Q: What does PBE give for lithium indate [P4/mmm]?
A: The calculated E_gap is 0.00 eV.
As measured, LiInO2 (tetragonal, I41/amd) has a band gap of 4.0 eV (powder, UV-vis diffuse reflectance).

Task: estimate the SCAN result for ordered Ga0.5Al0.5As [C2] (remark: doubtful: it includes the strain energy of another functional's geometry).
Answer: energy relative to the C222 ordering -0.479 meV atom⁻¹

Task: estimate the revTPSS result for BaCuInH6 [F-43m] (remark: doubtful: it includes the strain energy of another functional's geometry).
Answer: ΔHf 0.02 eV/atom

Task: estimate the r2SCAN result for NiAs-type SnCu (+0.5% uniaxial strain along [0001]).
Answer: unit-cell edge length a 4.139 Å, unit-cell parameter c 5.029 Å, mass per unit volume 8.113 g cm⁻³, mean NN distance 2.607 Å, shortest Cu–neighbor distance in the first coordination shell 2.515 Å and longest center-to-vertex distance in the Cu coordination polyhedron 2.700 Å
When unstrained SnCu (NiAs type, P63/mmc) is measured, a = 4.198, c = 5.096 Å (298 K).